First-principles data

C15 CaAl2 (space group Fd-3m), at 0.5 GPa; PBEsol+D3; volume per atom: 20.3 Å³ per atom [experimental value: CaAl2 (Fd-3m) at ambient pressure: volume 21.49 Å³/atom (diffraction)]
ordered MoGe0.5Si1.5 (space group Amm2); PW91; volume per atom: 14.1 Å³ per atom
ordered CdS0.5Se0.5 (space group R-3m); PET-MAD-S 1.6 (machine-learned potential); volume per atom: 21.5 Å³ per atom
NbSSe (space group P3m1); r²SCAN+rVV10; volume per atom: 21.1 Å³ per atom
ordered In0.25Al0.5Ga0.25P0.75Sb0.25 (space group P1); r²SCAN; volume per atom: 23.7 Å³ per atom
LaAlSi (space group I41md), under biaxial strain of +1% in the (001) plane; r²SCAN; volume per atom: 23.3 Å³ per atom
ordered Sc0.75Ga0.25N (space group Cmmm); PBE; volume per atom: 11.1 Å³ per atom
CdSnW2O8 (space group P2); PBE; volume per atom: 13.9 Å³ per atom
dhcp Pd, initialized in the P63/mmc phase; SCAN; volume per atom: 14.9 Å³ per atom [experimental value: Pd (Fm-3m): volume 14.75 Å³/atom (diffraction)]
ordered Al0.125Ga0.875P0.125As0.875 (space group Cm); GFN1-xTB (tight binding); volume per atom: 23.5 Å³ per atom
ordered In0.75Ga0.25N (space group Pm), under biaxial strain of +0.75% in the (001) plane; GFN1-xTB (tight binding); volume per atom: 16.2 Å³ per atom
Ta2O5 (space group I4/mmm), 7.5 GPa; PBEsol; volume per atom: 18.0 Å³ per atom [experimental value: Ta2O5 (Pmmm) at ambient pressure: volume 12.73 Å³/atom (diffraction)]